When a sheet of In3GaTe4 is calculated with PBE+D3(BJ), the theoretical band gap is 1.26 eV.
In the lab, Tl3AsS3 (R3m) shows a = 9.57, c = 6.99 Å (ellisite, synthetic) and a density of 7.04 g/cm³ (ellisite, X-ray density, X-ray diffraction). We ran r²SCAN on ellisite (Tl3AsS3) and found that its a-axis length is 9.701 Å, its c is 7.109 Å, its D_calc is 6.743 g/cm³ and its nearest-neighbor distance averaged over all atoms is 2.596 Å.
We ran PBE+D3(BJ) on PbZnSSe (space group P3m1) (remark: doubtful: the gap is so narrow that the bands may be inverted) and found that its me* is 0.11 mₑ.
When Sr2Ag2CTe (space group No. 187) is calculated with GGA-PBE, the volume per atom is 25.5 Å3/atom.
We ran PET-OMat-S (machine-learned potential) on ordered AlP0.6As0.4 (space group No. 160) and found that its Hill-averaged shear modulus GH is 43.43 GPa, its Young's modulus (Voigt–Reuss–Hill average) is 109.3 GPa, its C11 is 141.3 GPa, its C12 is 47.18 GPa, its C13 is 37.84 GPa and its C33 is 151.0 GPa.
We ran HSE06@PBE on a sheet of BiSb3Se6 and found that its theoretical band gap is 1.04 eV.
When ordered W0.75Mo0.25Te2 (space group No. 187) is calculated with r2SCAN+rVV10, the theoretical band gap is 0.92 eV.
When ordered Ta0.5Nb0.5C (space group No. 166) is calculated with GGA-PBE, the lowest optical phonon frequency at Γ (imaginary shown as negative) is 97.93 1/cm.
When ordered Sn0.25Si0.75C (space group No. 38) is calculated with GGA-PBEsol, the lowest optical phonon frequency at Γ (imaginary shown as negative) is 152.3 1/cm.
We ran SCAN on Al4C2Si (space group No. 160) and found that its theoretical band gap is 0.00 eV.
We ran GFN1-xTB (tight binding) on cubic indium nitride ((001) in-plane biaxial strain of -4.5%, no out-of-plane cell relaxation) and found that its lowest optical phonon frequency at Γ (imaginary shown as negative) is 470.0 1/cm.
When Hf3Nb3C2N4 (space group No. 12) (ordered, space group C2/m, 33% unlike pairs) is calculated with GGA-PBEsol, the formation energy per atom is -1.38 eV/atom.
In the lab, P2Se5 (P21/c) shows a volume of 26.97 Å³/atom (295 K, diffraction). We ran PET-OMAD-S (machine-learned potential) on P2Se5 (space group Fdd2) and found that its volume per atom is 28.0 Å3/atom.
When Ba2SrTi3O9 (space group No. 65) is calculated with rigid-ion Morse (force field) (remark: without LO-TO splitting), the highest-frequency Γ mode without LO–TO splitting is 694 1/cm.
We ran r²SCAN on ordered SnSe0.4Te0.6 (space group No. 166) (under uniaxial strain of +2.4% in the [0001] direction) and found that its theoretical band gap is 0.00 eV.
We ran GGA-PBEsol on In2GaAlSb4 (space group P-4m2) (remark: doubtful: it includes the strain energy of another functional's geometry) and found that its formation energy per atom is -0.09 eV/atom.